Calculated properties

At the SevenNet-l3i5 (machine-learned potential) level, SiSn (#156) shows an elastic constant C44 of 19.50 GPa, a Poisson's ratio (Hill average) of 0.329, a Vickers hardness (empirical estimate) of 3.307 GPa, a longitudinal speed of sound in a polycrystal of 4.408 km/s, a transverse speed of sound in a polycrystal of 2.227 km/s and an elastic Debye temperature of 246.0 K.

According to LDA, LiGe3P3 (#26) has an electron effective mass of 0.38 electron masses.

At the PBEsol level, Ag2Li2OI2 (#139) shows a formation energy of -0.8 eV per atom.

At the PET-OMat-S (machine-learned potential) level, PbSiO3 (#221) (-1.6% biaxial strain in the (111) plane) shows a volume of 10 Å³ per atom. Measurements on unstrained PbSiO3 (P2/c) find a volume of 14.93 Å³/atom (diffraction).